Simulation summary

DFT-PBEsol run on ScGaN2 (P3m1), at 15 GPa finished: computed bandgap energy = 2.19 eV
DFT-PBE run on NaCl-type YS finished: average volume per atom = 21.0 Å³/atom [experimental value: volume = 20.65 Å³/atom (diffraction)]
PET-OMAD-S (machine-learned potential) run on wurtzite InAs (No. 186) finished: C44 = 21.58 GPa, polycrystalline Poisson's ratio ν (Hill average) = 0.298, Vickers hardness (empirical model) = 3.675 GPa, longitudinal acoustic velocity (polycrystalline average) = 3.898 km/s, v_t (polycrystal) = 2.090 km/s, elastic-constant Debye temperature T_D = 228.1 K [experimental value: InAs (F-43m): Poisson's ratio = 0.3, Knoop hardness = 3.8 GPa, longitudinal speed of sound = 4.28 km/s, transverse speed of sound = 2.35 km/s; InAs (sphalerite, F-43m): Debye temperature = 249 K]
DFT (r2SCAN) run on hexagonal WC finished: ρλ figure of merit for c-axis transport = 32.04 10⁻¹⁶ Ω m²
DFT-PBEsol run on Rh3Ag (No. 123) finished: C13 = 169.5 GPa, C33 = 296.7 GPa, C44 = 120.1 GPa, Drude plasma energy ħω_p averaged over directions = 6.439 eV, intraband plasma frequency ω_p (E ∥ ab) = 6.793 eV, bare c-axis plasma frequency ω_p,c = 5.666 eV
DFT-PBEsol run on Si2N2O (No. 36) finished: a-axis lattice constant = 8.931 Å, b lattice parameter = 5.521 Å, unit-cell edge length c = 4.868 Å, crystallographic density D_x = 2.773 g/cc, mean nearest-neighbour (NN) spacing = 1.671 Å, shortest center-to-vertex distance in the Si coordination polyhedron = 1.633 Å [experimental value: a = 8.871, b = 5.491, c = 4.85 Å (diffraction, on the paper's own axes), density = 2.84 g/cm³ (sinoite, calculated density)]
DFT-PBEsol run on BeZnS2 (R3m) finished: computed bandgap energy = 2.69 eV
DFT-PBEsol run on fcc La (Fm-3m) finished: C44 = 22.30 GPa, polycrystalline Poisson's ratio ν (Hill average) = 0.231, longitudinal acoustic velocity (polycrystalline average) = 2.711 km/s, v_t (polycrystal) = 1.604 km/s, elastic-constant Debye temperature T_D = 163.2 K [experimental value: C44 = 18 GPa (fcc), Poisson's ratio = 0.28 (fcc, polycrystal, derived from measured elastic moduli), Debye temperature = 132 K (fcc); La (α, P63/mmc): longitudinal speed of sound = 2770 m/s, transverse speed of sound = 1540 m/s]
DFT (r2SCAN) run on rock salt NbC (No. 225), at a pressure of 5 GPa finished: electronic density of states near the Fermi level (within about 0.2 eV) = 0.340 states/eV per atom, mean Fermi speed = 8.704 10⁵ m/s
DFT (r2SCAN) run on Mo (No. 229), at a pressure of 7.5 GPa finished: electronic density of states near the Fermi level (within about 0.2 eV) = 0.560 states/eV per atom, mean Fermi speed = 8.478 10⁵ m/s, Drude plasma energy ħω_p averaged over directions = 8.944 eV, mean ρ_0 × λ over crystal directions = 6.023 10⁻¹⁶ Ω m² [experimental value: Mo (Im-3m): product of resistivity and mean free path = 6.2 10⁻¹⁶ Ω m² (film, 295 K, by Fuchs' model, Fuchs-Sondheimer fit of resistivity against thickness); Mo (Im-3m) at ambient pressure: plasma energy = 5.78 eV (from infrared Drude fit, optical)]
DFT (r2SCAN) run on NbTiMo2 (No. 225) finished: average volume per atom = 16.2 Å³/atom
PET-OMAD-S (machine-learned potential) run on CaPb3 (No. 221) finished: average volume per atom = 28.7 Å³/atom [experimental value: volume = 29.25 Å³/atom (diffraction)]
PBEsol on HSE06 bands+SOC run on GaAlN2 (No. 166) finished: directionally averaged electron mobility at 300 K = 550.5 cm²/Vs, μ_n (⊥ c, T = 300 K) = 522.9 cm²/Vs, c-axis electron mobility at 300 K = 605.6 cm²/Vs, p-type carrier mobility at 300 K (orientational average) = 42.33 cm²/Vs, mobility of holes parallel to the basal plane at T = 300 K = 40.27 cm²/Vs, mobility of holes in the c direction at 300 K = 46.44 cm²/Vs [experimental value: Al0.5Ga0.5N (alloy, P63mc): electron mobility = 33.6 cm²/(V s) (film, doped, 1.4e+18 carriers per cm³, 295 K, Hall mobility, van der Pauw Hall effect), electron mobility = 74 cm²/(V s) (film, 4.4e+18 carriers per cm³, n-type, Si-In co-doped); Al0.5Ga0.5N (alloy, wurtzite, P63mc): hole mobility = 2.7 cm²/(V s) (film, 2.2e+17 carriers per cm³, p-type, Mg-doped, on AlN/sapphire template)]
DFT-PBEsol run on Hf2TaWN2 (No. 99) (remark: without LO-TO splitting) finished: highest-frequency Γ mode without LO–TO splitting = 529 cm⁻¹
DFT-PBEsol run on LiAg (Pm-3m), on the lattice of MgAg (remark: doubtful) finished: mean Fermi speed = 9.027 10⁵ m/s
DFT-PBEsol run on rock salt NaF finished: computed bandgap energy = 6.18 eV [experimental value: band gap = 11.9 eV]